Calculated properties

formula  space group  case  observed  functional  remark  atomic volume [Å3/atom]
SrZn₂O₃  Immm  -4.5% biaxial strain parallel to (001)  -  MS1  -  12.0
In₄As₃Sb  R3m  -  -  GFN1-xTB (tight binding)  -  29.7
CdZnAl₂In₂O₈  Cm  -  -  SevenNet-l3i5 (machine-learned potential)  -  12.2
Cd₂HgZnS₄  Pmm2  -  -  WC  -  23.6
Na₂InGaH₄  Amm2  -  -  PET-OMat-S (machine-learned potential)  -  16.8
Ir₂Ag₃  R3̄m  -  -  SevenNet-l3i5 (machine-learned potential)  -  16.5
K₃TeF  Pm3̄m  -  -  PET-MAD-S 1.6 (machine-learned potential)  -  28.6
AlN  F4̄3m  -0.5% strain applied along the [111] axis  unstrained AlN (P63mc): volume = 10.43 Å³/atom (diffraction)  DFT (r2SCAN)  -  10.4
SrMgGe  Pnma  -  -  PET-OMAD-S (machine-learned potential)  -  25.1
Sn6CSi3  R3m  -  -  DFT (LDA)  -  24.5
HfO₂  P4₂/nmc  -  HfO2 (P21/c): volume = 11.53 Å³/atom (diffraction)  hybrid DFT (HSE06)  -  10.9
WTiSi₃C₅  P3m1  -1.6% strain applied along the [112̄0] axis  -  DFT (r2SCAN)  -  11.3
CaZrP2  R-3m  -  -  r2SCAN+SOC  -  21.3
VCu₃  Pm3̄m  -  -  DFT (PBEsol)  -  12.3
MgN₆  Fddd  -  -  DFT (PBEsol)  doubtful: two programs disagree under PBEsol  18.3
CaZnCN  P4/nmm  -  -  MACE-MPA-0 (machine-learned potential)  -  12.5
LiZnSO₄F  C2/c  -  -  BEEF-vdW  -  12.0
TiMo7  P4/mmm  -  -  DFT (PBEsol)  -  15.3
CuPSe  Pmn2₁  -  -  MACE-MPA-0 (machine-learned potential)  -  18.0
CsKPbF6  P3m1  -1% biaxial strain in the (0001) plane  -  DFT (r2SCAN)  -  18.0
IrCuAl₂  Fm3̄m  -  -  WC  -  13.3
Nb3Mo2Ru  P4/mmm  -  -  DFT (r2SCAN)  -  16.4
Ba₂HfS₂Se₂  I4/mmm  +1.2% biaxial strain parallel to (001)  -  rVV10+SOC  -  29.8
SrMg₄Sc  F4̄3m  +0.8% strain applied along the [110] axis  -  AM05  -  26.6